DFT results

We ran r2SCAN on FeGa2Al6 in P-62m and found that its total magnetic moment per atom is 0.00 μB/atom.

When ScRh3P in I4mm is calculated with r2SCAN, the ΔE_f is -0.88 eV per atom.

When Sc3Ge4 in Cmcm is calculated with r2SCAN, the density is 5.32 g/cm^3, the E_hull (compound itself excluded from the hull) is 25 meV atom⁻¹, the cohesive energy of the solid is 4.68 eV per atom and the DOS at E_F is 0.30 per eV per atom.

When Sc4TeS2 in Cmcm is calculated with r²SCAN+rVV10, the shear elastic modulus is 36 GPa and the E-modulus is 96 GPa.

When Pd5HgSe in P4/mmm is calculated with r2SCAN, the total magnetic moment per atom is 0.00 μB/atom.

When LiZr2Te4 in P2/m is calculated with r²SCAN+rVV10, the density is 6.00 g/cm^3, the E_hull (compound itself excluded from the hull) is -9 meV atom⁻¹, the cohesive energy of the solid is 4.48 eV per atom and the DOS at E_F is 0.38 per eV per atom.

We ran r²SCAN, against HSE06's band edges on a Pd dopant on a Sn site in Cd2SnSiP4 in I-4 and found that its E_C − E_D is 1.45 eV, its acceptor ionization energy ΔE_A from the valence band edge is 0.82 eV and its deepest defect level measured from the nearest band edge is 0.82 eV.

We ran r2SCAN on a (110)-oriented clinopyroxene MgGeO3 surface and found that its EA (semi-local DFT) is 3.89 eV and its ionization potential (semilocal DFT) is 7.34 eV.

When SmCu2Ge2 in I4/mmm is calculated with r2SCAN, the density is 8.22 g/cm^3, the E_hull (compound itself excluded from the hull) is -84 meV atom⁻¹ and the DOS at E_F is 0.24 per eV per atom.

When chalcopyrite MgSiP2 in I-42d (gap: HSE06, wavelength: 589, thickness: 500) is calculated with r²SCAN with independent particles and HSE06's gap, where absorption reaches 1 per μm (remark: 0.84 eV above the gap), the photon energy at α = 1 × 10⁴ cm⁻¹ is 2.84 eV.

We ran rev-vdW-DF2 on SnTe in Pnma and found that its cell volume per atom is 32.1 Å3/atom. In experiments on SnTe (Fm-3m), the volume is 31.55 Å³/atom (diffraction).

We ran RPBE on the (110) surface of Y3MgZn4 in P4/mmm and found that its hydrogen adsorption energy calculated with the RPBE functional is -0.62 eV, its ΔE_ads(OH) at the RPBE level is -2.01 eV and its DFT-RPBE adsorption energy of atomic hydrogen minus that of OH is 1.38 eV.

We ran r2SCAN on a (10-10)-oriented Nb5CuSn3 surface in P63/mcm (remark: on (10−10), with the saddle 0.30 eV below the gas) and found that its energy barrier for dissociating gaseous H2O on the surface (r²SCAN) is 0.00 eV.

We ran r2SCAN on a (001)-oriented CaZrSb surface in I4/mmm and found that its surface energy per unit area is 0.45 J m-2.

We ran r2SCAN on β-MgMoO4 in C2/m and found that its incompressibility is 94 GPa.

We ran r2SCAN on Y2Zn2Ga3 in Cmcm and found that its ΔE_f is -0.64 eV per atom.

We ran r2SCAN on a (001)-oriented CaCu6As2 surface in P4/mmm and found that its E_vac − E_F is 2.25 eV.

We ran r2SCAN on ThZr5N5 in C2/m and found that its cell volume per atom is 14.3 Å3/atom.

We ran r2SCAN on Mn4Co3 in I4/mmm and found that its incompressibility is 162 GPa.

We ran r2SCAN on a (101)-oriented CePd2Sn3 surface in Pbcm and found that its E_vac − E_F is 3.95 eV.

When cubic SrZrO3 in Pm-3m is calculated with r²SCAN+rVV10, the density is 5.32 g/cm^3, the E_hull (compound itself excluded from the hull) is 54 meV atom⁻¹ and the cohesive energy of the solid is 6.89 eV per atom. In experiments on it, the density is 5.48 g/cm³ (cubic, theoretical density).

When a (201)-oriented Pd5In3 surface in Pbam is calculated with r2SCAN, the r²SCAN adsorption energy of H is -0.56 eV, the r²SCAN adsorption energy of S is -1.12 eV and the hydrogen adsorption energy minus sulfur adsorption energy with the r2SCAN meta-GGA functional is 0.56 eV.

We ran r2SCAN on La2HfSe5 in Pnma and found that its calculated minimum direct energy gap is 1.10 eV.

We ran r²SCAN+rVV10 on In32SiP31 in P-43m and found that its density is 4.73 g/cm^3, its E_hull (compound itself excluded from the hull) is 21 meV atom⁻¹, its cohesive energy of the solid is 3.44 eV per atom and its DOS at E_F is 0.16 per eV per atom.

We ran r²SCAN+rVV10 on a (111)-oriented NaSr2AlP3 surface in C2/m and found that its surface energy per unit area is 0.83 J m-2.

We ran r2SCAN on Ag2MgGeSe4 in I-4 and found that its shear elastic modulus is 14 GPa and its E-modulus is 39 GPa.

We ran r²SCAN+U on the (0001) surface of NiAsO3 in P-31m and found that its IP is 5.86 eV.

When a (310)-oriented Sc2Co5B4 surface in Pbam is calculated with r2SCAN, the E_vac − E_F is 4.14 eV.

We ran r²SCAN+rVV10 on Cu7Au in Fm-3m and found that its incompressibility is 169 GPa.

When HfTa3C4 in Cmmm is calculated with r2SCAN, the calculated band gap is 0.00 eV.

We ran the study of a defect in HSE06 (on r²SCAN's structures) on Nb on Zr's site in HfZr3O8 in P1 and found that its defect acceptor ionization energy E_A − E_V calculated with HSE06 is 4.21 eV, its HSE06 depth of the defect's deepest level from the nearer band edge is 1.90 eV and its HSE06 donor transition level of the dopant below the conduction-band minimum is 1.90 eV.

When a (001)-oriented BiScSe3 surface in Pnma (slab: large) is calculated with the study of adsorption in HSE06+D4 (starting from r²SCAN+rVV10's structures), the energy of adsorption of CO from the D4-corrected HSE06 hybrid functional is -0.21 eV.